{"compound": "C3H5N5", "space_group": "P21/c", "method": "HSE06+D3(BJ)", "computed lowest direct bandgap [eV]": 5.098}
{"compound": "Pb₇SnS₆Se₂", "space_group": "P2/m", "system": "+3% biaxial (100) strain at constant perpendicular cell length", "method": "PBE0", "remark": "doubtful: the k-points may have missed a band edge, or a crossing of bands", "computed lowest direct bandgap [eV]": 1.352}
{"compound": "PbSn₂Se₃", "space_group": "Immm", "system": "+2.25% biaxial (001) strain at constant perpendicular cell length", "method": "r²SCANh", "computed lowest direct bandgap [eV]": 0.361, "strain energy per atom [meV/atom]": 12.41, "mean biaxial stress (tension positive) [GPa]": 2.839}
{"compound": "Sr₂BiSbO₆", "space_group": "R3̄", "method": "hybrid DFT (HSE06)", "computed lowest direct bandgap [eV]": 4.081, "median of the energy distribution of optical transitions [eV]": 9.025}
{"compound": "2H-WSe₂", "system": "[11̄00], [112̄0] shear strain component = +3.38%", "method": "GFN1-xTB (tight binding)", "computed lowest direct bandgap [eV]": 1.949, "experiment": "unstrained WSe2 (P63/mmc): smallest direct gap 1.69 eV (0 K, reflectance of the A exciton)"}
{"compound": "rhombohedral perovskite KNbO₃", "system": "[112̄0], [11̄00] shear strain component = +1.5%", "method": "rSCAN", "computed lowest direct bandgap [eV]": 3.857}
{"compound": "Mo3S3SeTe2", "space_group": "Cm", "method": "sX-LDA", "computed lowest direct bandgap [eV]": 1.057}
{"compound": "RnF₃", "space_group": "P2₁/c", "system": "with the lattice vectors of XeF₃", "method": "r²SCAN-L", "computed lowest direct bandgap [eV]": 3.217}
{"compound": "In₂B₂Al₃As₇", "space_group": "R3m", "system": "-3% biaxial (0001) strain at constant perpendicular cell length", "method": "hybrid DFT (HSE06)", "computed lowest direct bandgap [eV]": 0.224}
{"compound": "PbGe₄S₂Te₃", "space_group": "Cm", "method": "mBEEF", "computed lowest direct bandgap [eV]": 0.442}
{"compound": "Hf2Pt2S3Se5", "space_group": "P3m1", "system": "at 2 GPa", "method": "HSE06+D3(BJ)", "computed lowest direct bandgap [eV]": 1.479}
{"compound": "K₂CdTiO₄", "space_group": "I4̄", "system": "[001], [110] shear strain component = +2.25%", "method": "evGW0@PBEsol", "computed lowest direct bandgap [eV]": 5.262}
{"compound": "K₂CaZrSe₄", "space_group": "P2/m", "method": "HSEsol", "computed lowest direct bandgap [eV]": 1.523}
{"compound": "MgCu₂F₈", "space_group": "I422", "method": "hybrid DFT (HSE06)", "computed lowest direct bandgap [eV]": 3.555, "median of the energy distribution of optical transitions [eV]": 6.395}
{"compound": "Be₂Zn₃S₅", "space_group": "R3m", "system": "with the lattice vectors of Be₂Zn₃Se₅", "method": "MN12-SX", "computed lowest direct bandgap [eV]": 3.090}
{"compound": "C₄H₈N₂O₂Se", "space_group": "P1̄", "method": "HISS+SOC", "computed lowest direct bandgap [eV]": 3.856}
{"compound": "ZrPt₂Se₆", "space_group": "C2/m", "method": "rev-vdW-DF2", "computed lowest direct bandgap [eV]": 0.661}
{"compound": "RuO₄", "space_group": "C2/c", "system": "biaxially strained by -1% in the (001) plane", "method": "HSE06+D3", "computed lowest direct bandgap [eV]": 3.916, "strain energy per atom [meV/atom]": 0.529, "mean biaxial stress (tension positive) [GPa]": -0.235}
{"compound": "Pb2CdSnTe4", "space_group": "R3m", "system": "-1.5% uniaxial strain along [0001]", "method": "hybrid DFT (HSE06)", "remark": "doubtful: the cell may not be fully relaxed", "computed lowest direct bandgap [eV]": 0.917, "strain energy per atom [meV/atom]": 1.132}
{"compound": "KRuAlH6", "space_group": "P312", "method": "hybrid DFT (HSE06)", "computed lowest direct bandgap [eV]": 3.436}
{"compound": "C₆H₂F₂N₂O", "space_group": "P2₁2₁2₁", "method": "HSE06+D3(BJ)", "computed lowest direct bandgap [eV]": 3.241}
{"compound": "BeHg3SeTe3", "space_group": "Amm2", "method": "HSE12s", "computed lowest direct bandgap [eV]": 0.630}
{"compound": "Cs₂InBiBr₆", "space_group": "Fm3̄m", "system": "biaxially strained by -2% in the (001) plane", "method": "TPSS", "computed lowest direct bandgap [eV]": 0.651}
{"compound": "Ba₂Cl₃Br", "space_group": "P3̄m1", "method": "hybrid DFT (HSE06)", "computed lowest direct bandgap [eV]": 4.989, "hole effective mass mh* harmonically averaged over directions [mₑ]": 1.061}